Calculated properties

r²SCAN run on CuHgScTe3 [Cm] finished: Debye temperature derived from elastic moduli = 142.9 K
PBEsol run on trigonal AlO3Sn [No. 162] finished: Debye temperature derived from elastic moduli = 438.4 K
r²SCAN run on tetragonal Ni2PdTi [No. 123] finished: Debye temperature derived from elastic moduli = 475.5 K
r²SCAN run on monoclinic InIrS4 [No. 10], using the IrAuS4 cell parameters finished: Debye temperature derived from elastic moduli = 291.2 K
vdW-DF2 run on orthorhombic GeIr [No. 62] finished: Debye temperature derived from elastic moduli = 262.6 K; vs experimental value: Debye temperature = 158 K (orthorhombic MnP-type, ceramic, calorimetric, low-temperature specific heat fit below 6 K)
PET-OMat-S (machine-learned potential) run on Sn2VTe4 [P-1] finished: Debye temperature derived from elastic moduli = 168.3 K
HSE06+D3(BJ) run on monoclinic IrSnTe4 [No. 10] finished: Debye temperature derived from elastic moduli = 239.0 K
HISS run on tetragonal BaO2Pb [No. 123] finished: Debye temperature derived from elastic moduli = 285.6 K
PBEsol run on orthorhombic RhTa3 [No. 63] finished: Debye temperature derived from elastic moduli = 300.1 K
PBEsol run on orthorhombic Ga2NP [No. 26] finished: Debye temperature derived from elastic moduli = 491.8 K
PBEsol run on monoclinic Cd3Si2Y2 [No. 12], using the Y2Al3Si2 cell parameters finished: Debye temperature derived from elastic moduli = 361.0 K
PBEsol run on rhombohedral zinc telluride [No. 160] finished: Debye temperature derived from elastic moduli = 223.4 K; vs experimental value: ZnTe (zincblende, F-43m): Debye temperature = 223 K (from elastic constants, low-temperature limit)